According to PET-OMat-S (machine-learned potential), SnCuAg$_2$ (P3m1) (P = 10 GPa) has a volume of 17 Å³/atom.

According to r2SCAN, TiZr$_2$SiO$_8$ (Cmmm) (-1% axial strain in the [100] direction) has a volume of 11 Å³/atom.

At the r2SCAN level, Mn$_2$La$_2$O$_3$Se$_2$ (I4/mmm) (-1% axial strain in the [100] direction) shows a volume of 18 Å³/atom.

According to PBE+D4, ordered Al$_{0.5}$In$_{0.5}$P$_{0.25}$As$_{0.5}$Sb$_{0.25}$ (Pmm2) has a volume of 26 Å³/atom.

At the PBEsol level, TaScSbP (P$\bar{6}$m2) (+2.4% axial strain in the [0001] direction) shows a volume of 20 Å³/atom.

At the PBEsol level, InGa$_2$Sb$_2$As (P3m1) (P = 6 GPa) shows a volume of 26 Å³/atom.

According to PBEsol, NaTlCl$_2$ (P4/mmm) has a volume of 24 Å³/atom.

According to WC, wurtzite AlSb (P6$_3$mc) has a volume of 29 Å³/atom. When AlSb (F-43m) is measured, the volume is 28.86 Å³/atom (diffraction).